Compound; Space group; System; measured; Functional; Result
Y3InS6; R3, #146; -; -; derived from AMSET without the carriers' screening of phonons (r²SCAN's bands fitted to HSE06's, with spin-orbit coupling), and from the phonons' Boltzmann equation (r²SCAN); figure of merit zT at 600 K and optimal electron doping, with κ_l scaled from its 300 K value 0.202
DyAgTe2; P-421m, #113; -; -; r2SCAN; κ_L along the highest-κ direction at 300 K (r2SCAN, BTE) 1.02 W/m·K
gold(III) phosphate (AuPO4); C2/c, #15; -; -; DD-r²SCANH with spin-orbit coupling; DD-r2SCANH minimum direct gap minus fundamental gap 0.01 eV
Ca3ZnO4; R-3c; -; -; r2SCAN; total magnetic moment per atom 0.00 μB per atom
Zn3BeTe4; I-42m; temperature: 900, bands: hse06, carriers: electrons, doping: 19; -; strained cells' levels (r²SCAN, without spin-orbit coupling); deformation potential Ξ of the conduction band 3.7 eV
CoNi2; Immm, #71; -; -; r2SCAN; total magnetic moment per atom 1.09 μB per atom
NaInW2O8; P2/c; -; density = 7.14 g/cm³ (X-ray density, X-ray diffraction); HSE06; "theoretical smallest valence-to-conduction band separation at the same k-point 4.87 eV; theoretical electronic band gap E_g with SOC included 4.82 eV; density ρ 7.06 g/cm3; formation energy ΔE_cp relative to the most competing phases -6 meV per atom"
Cu2MgGeTe4; I-4; temperature: 300; -; r²SCAN+rVV10; c-axis κ_lat at 300 K from first-principles Boltzmann transport (r²SCAN) 5.19 W/m·K
Ba2Cr2Ti4O13; C2/m; -; -; r2SCAN; volume 12.5 A^3/atom
bismuth tantalate (BiTaO4); P-1, #2; -; BiTaO4 (Pnna): volume = 13.72 Å³/atom (diffraction); r2SCAN; volume 13.6 A^3/atom
SrAlSiN3; Cc, #9; -; -; r2SCAN; total magnetic moment per atom 0.00 μB per atom
Th2Cu7Ga3; P2/m, #10; -; -; r2SCAN; "density ρ 9.69 g/cm3; formation energy ΔE_cp relative to the most competing phases 6 meV per atom; atomisation energy per atom 4.31 eV atom⁻¹; DOS at the Fermi level 0.44 per eV per atom"
InMoO4; Cmmm, #65; -; -; r²SCAN+U; enthalpy of formation -1.96 eV atom⁻¹
Cu3Nb2O8; P-1, #2; gap: own, wavelength: 193, period: 100, width: 30, height: 150; -; Meep, on r²SCAN; "extinction ratio of the wire-grid polariser at a wavelength of 193 nm 25.9 dB; WGP transmission T (λ = 193 nm) 33 %"
CrVO4-type thallium(III) phosphate; -; -; -; r²SCAN+rVV10; enthalpy of formation -1.81 eV atom⁻¹
RbZnScTe3; Cmcm; (010) surface; -; r²SCAN+rVV10; surface formation energy 0.33 J/m2
Nd7Pt3; P63mc, #186; -; -; r2SCAN; enthalpy of formation -0.81 eV atom⁻¹
samarium scandate (SmScO3); Pnma, #62; -; -; r2SCAN; bulk modulus B_0 177 GPa
RaNb2O6; C2221, #20; -; -; r2SCAN; "density ρ 6.59 g/cm3; formation energy ΔE_cp relative to the most competing phases -71 meV per atom; atomisation energy per atom 6.57 eV atom⁻¹"
Ta3WB4; Amm2; -; -; r2SCAN; total magnetic moment per atom 0.00 μB per atom
L21 Ni2MnAl; -; -; -; r2SCAN; "density ρ 6.91 g/cm3; formation energy ΔE_cp relative to the most competing phases -14 meV per atom; atomisation energy per atom 4.53 eV atom⁻¹; DOS at the Fermi level 0.77 per eV per atom"
Ni3Al7; Im-3m, #229; -; -; Meep, on r²SCAN; "contrast for dense lines and spaces on the mask 91.7 %; mask-induced best-focus difference between two pitches 14.6 nm"
sodium sulphite (Na2SO3); P-3, #147; temperature: 300; -; Boltzmann equation in PET-MAD, on a structure that the potential relaxed and DFT didn't; MLIP-BTE average phonon linewidth normalized by frequency at 300 K 9.05 %
HfReSi; P-62m, #189; -; -; G0W0 from r²SCAN; "G0W0 electron lifetime at 2 eV 14.2 fs; single-shot GW inelastic MFP of excited electrons at 2 eV 3.2 nm; single-shot GW inelastic MFP of excited electrons at 5 eV 1.3 nm; inelastic lifetime τ of 2 eV holes in the G0W0 approximation 8.0 fs; G0W0 hole inelastic mean free path at 2 eV 1.7 nm"
Tm3Al5O12; Ia-3d; -; density = 6.48 g/cm³ (garnet); r2SCAN; "density ρ 6.58 g/cm3; formation energy ΔE_cp relative to the most competing phases -20 meV per atom"
Ba3Sn2N2; P21/m; -; -; r2SCAN; electrical resistivity at 300 K 56.4 μΩ·cm
CdBe2Te3; Cc, #9; -; -; perturbation theory (r²SCAN); ε_inf specified in the AMSET settings 7.2
Cu2InAlS4; I-4; temperature: 300; -; HSE06; c-axis lattice thermal conductivity at 300 K from the Boltzmann transport equation with HSE06 6.03 W/m·K
PtVO4; I41md, #109; -; -; r²SCAN+U; "shear elastic modulus 107 GPa; Young's modulus (Y) 283 GPa"
LaPdCd2; Cmcm; (113) surface; -; r²SCAN+rVV10; work function 3.75 eV
CaBi2; Cmcm, #63; -; volume = 30.82 Å³/atom (diffraction); r2SCAN; volume 31.2 A^3/atom
RuAs3O7; C2221, #20; -; -; r2SCAN; "density ρ 5.08 g/cm3; formation energy ΔE_cp relative to the most competing phases 192 meV per atom; atomisation energy per atom 4.21 eV atom⁻¹; DOS at the Fermi level 0.11 per eV per atom"